Computed values

At the DFT (LDA) level, the (001) surface plane of Au3InGaSb [P2_1/m, no. 11] (8.1 Å thick layer) (remark: doubtful: it includes the strain energy of another functional's geometry) shows an E_surf of 0.8 J m⁻². According to DFT-HSE06, a neutral molybdenum-site vacancy (site 3 of 3) in Hf2TiMo3N6 [P1, no. 1] (36-atom simulation cell) has an electronic DOS in a window of about ±0.4 eV centered on the Fermi energy of 0.234 states/eV per atom. According to PET-OMAD-S (machine-learned potential), La2Ir6Zn [P-3m1, no. 164] has a bulk modulus of 144 GPa. At the DFT-r2SCAN level, a neutral chromium-site vacancy (site 1 of 2) in Cr2TiW2N5 [P3m1, no. 156] (40-atom simulation cell) (remark: doubtful) shows an average nearest-neighbor outward relaxation at the defect site of 0.083 Å and a maximum change in position of a host atom of 0.175 Å. According to optB88-vdW, Fe3Ni5 [Cmmm, no. 65] has an electronic DOS in a window of about ±0.4 eV centered on the Fermi energy of 0.918 states/eV per atom, a spin polarisation near the Fermi level of -53.05 % and a max. atomic spin moment m_s of 2.700 μ_B. At the DFT-r2SCAN level, a thin (101)-oriented layer of TaRu3Ge2 (~11 Å thick, indexed on the ordered crystal's axes) shows an electron work function of 4.6 eV. At the MACE-MPA-0 (machine-learned potential) level, a scandium substitutional on hafnium in HfPtGa [P-62c, no. 190] (1 out of 12) shows a substitutional energy of -0.3 eV. According to DFT-r2SCAN, La3HfSb5 [P6_3/mcm, no. 193] has a cell parameter a of 9.663 Å and a lattice constant c of 6.411 Å. Measurements on it find a = 9.577 Å (295 K, powder X-ray diffraction). At the DFT-PBEsol level, the (101) surface plane of CoPd4Al5 [P4/mmm, no. 123] (11.6 Å thick layer) shows a magnetization M of 0.0 μB/atom. At the HISS level, YZnPS [R-3m, no. 166] shows a theoretical E_g^dir of 2.347 eV and a harmonic mean of the directional hole effective masses of 0.408 m_0. At the HISS level, a neutral arsenic-on-antimony antisite in In4PAs2Sb [P-42m, no. 111] (32-atom simulation cell) shows a theoretical widest DOS gap near the Fermi level E_F of 0.567 eV and a theoretical ε(lowest unoccupied) − ε(highest occupied) of 0.567 eV. At the vdW-DF-cx level, SnZnS2 [P6_3mc, no. 186] shows a c13 of 33.34 GPa, a c33 of 110.5 GPa, a c44 of 14.73 GPa and a Poisson's ratio (Voigt–Reuss–Hill average) of 0.342. At the PET-MAD-S 1.6+D3(BJ) (machine-learned potential) level, a neutral selenium-on-tin antisite (next to 5 S and 1 Se) in a sheet of Sn3S4Se2 (27-atom supercell, elemental reference states) shows a defect formation enthalpy ΔH_f of 2.5 eV. According to DFT-r2SCAN, Sc substituting for Ti (site 2 of 2) in Hf2Ti2SSe7 [P3m1] (25% Sc) (remark: doubtful: the average over energy may be far from the value at the Fermi level itself, and can even change the other way) has an electronic DOS in a window of about ±0.4 eV centered on the Fermi energy of 0.207 states/eV per atom. According to OFR2, a ruthenium substitutional on tungsten in alpha-WC (1 out of 18) has an electronic DOS in a window of about ±0.4 eV centered on the Fermi energy of 0.132 states/eV per atom. According to DFT-HSE06, the (110) surface plane of ScZr4Ru5 [P4/mmm, no. 123] (4.6 Å thick layer) has an electron work function of 4.1 eV. At the DFT-r2SCAN level, Ga5N3Se3 [Pmm2, no. 25] shows a mean atomic volume of 16 A^3/atom. At the DFT-r2SCAN level, CaH2 [Fm-3m, no. 225] shows a mean atomic volume of 13 A^3/atom. Experiment gives CaH2 (Pnma) a volume of 12.23 Å³/atom (293 K, diffraction). According to DFT-r2SCAN, Ga3FeN4 [P-43m, no. 215] (remark: not the ground state) has an average electron effective mass of 1.52 m_0. At the HSE12s level, the (010) surface plane of RuAgO4 [P-1, no. 2] (9.6 Å thick layer) (remark: doubtful: it includes the strain energy of another functional's geometry) shows an E_surf of 0.2 J m⁻². According to DFT-r2SCAN, As substituting for Si (6-fold site) in Nb10Si7 [P-31m] (1 in 14) has a cell parameter a of 7.694 Å, a lattice constant c of 5.322 Å, a ⟨d_NN⟩ (dopant site, 6-fold coordination) of 2.488 Å and a lattice volume change on a per-atom basis of 0.467 %. According to DFT-r2SCAN, Ga14Se7Bi2Te12 [P1, no. 1] (close dopant pair) has a cell parameter a of 10.33 Å, a cell parameter along the b axis of 11.06 Å, a lattice constant c of 11.06 Å and a minimum distance between the two bismuth atoms of 3.187 Å. At the PET-OMat-S+D3(BJ) (machine-learned potential) level, SrCdAsI [R-3m] shows a Voigt–Reuss–Hill shear modulus of 13.50 GPa, an E_VRH of 34.19 GPa, a c11 of 57.26 GPa, a c12 of 18.22 GPa, a c13 of 11.86 GPa and a c33 of 31.84 GPa. According to DFT-PBEsol, a lutetium substitutional on barium in Ba3NiO4 [R-3c, no. 167] (1 out of 12) has a total spin magnetic moment of the cell of 7 μ_B and a max. atomic spin moment m_s of 1.213 μ_B.